tetragonal O$_{8}$Ti$_{3}$Zr (P$\bar{4}$m2) / GGA-PBE / cell volume per atom: 11 Å3/atom
rhombohedral Sb$_{3}$ScSe$_{4}$Te$_{2}$ (R3m), -1% uniaxial strain parallel to [0001] / PBE+D3(BJ) / cell volume per atom: 27 Å3/atom
klockmannite CuSe (P63/mmc) / DFT-LDA / cell volume per atom: 19 Å3/atom [expt.: volume 19.31 Å³/atom (diffraction)]
Mg2AgBiO4 (Pmc21) / GGA-PBEsol / cell volume per atom: 13 Å3/atom